With HSE06@PBE, we obtain for trigonal Cd₂ZnSeTe₂ (No. 156) (+1.5% biaxial strain in the (0001) plane) a computed direct gap Eg,dir of 1.166 eV.
Calculations on rhombohedral HfGeSi₄N₈ (No. 160) with HSE06@PBE yield a computed direct gap Eg,dir of 2.733 eV.
With GW (G0W0 from PBE), we obtain for trigonal LuYO₃ (No. 156) (+1% biaxial strain in the (0001) plane) (remark: doubtful: the result may have an error that comes from the set-up or the analysis) a computed direct gap Eg,dir of 4.521 eV.
Calculations on trigonal ordered Mg₀.₂₅Zn₀.₇₅O (No. 156) with GW (G0W0 from PBEsol) yield a computed direct gap Eg,dir of 2.384 eV. Experimentally, Mg0.25Zn0.75O (alloy, P63mc) has a band gap of 3.83 eV (film, optical absorption).
With PBE+D3(BJ), we obtain for orthorhombic CrO₃ (No. 40) a computed direct gap Eg,dir of 1.998 eV. Measurements on it find an optical gap of 2.0 eV (crystalline).
With mBJ, we obtain for monoclinic SnPSe₃ (No. 14) a computed direct gap Eg,dir of 1.816 eV. In the lab, it shows a band gap of 1.73 eV (single crystal).
Calculations on rhombohedral CdZnSi₂O₆ (No. 146) with HSE06@PBE yield a computed direct gap Eg,dir of 4.960 eV.
Calculations on Cd2SSe (P4/mmm) (-1.6% uniaxial strain along [001]) with r²SCAN+D4 yield a computed direct gap Eg,dir of 1.014 eV.
With HSE06, we obtain for tetragonal PbTiO₃ (+1.6% uniaxial strain along [001]) a computed direct gap Eg,dir of 3.874 eV.
Calculations on rhombohedral AsAlO₃ (No. 160) (at 1.5 GPa) with GW (G0W0 from PBE) yield a computed direct gap Eg,dir of 6.344 eV.
With PBE0@PBE, we obtain for BaBiS2F (P4/nmm) (remark: doubtful: the k-points may have missed a band edge, or a crossing of bands) a computed direct gap Eg,dir of 1.970 eV.
Calculations on hexagonal BaS (No. 194) (+2.4% uniaxial strain along [1-100], other dimensions held) with GW (G0W0 from PBEsol) yield a computed direct gap Eg,dir of 3.736 eV. When unstrained BaS (phase not stated) is measured, the smallest direct gap is 3.94 eV (2 K, at X).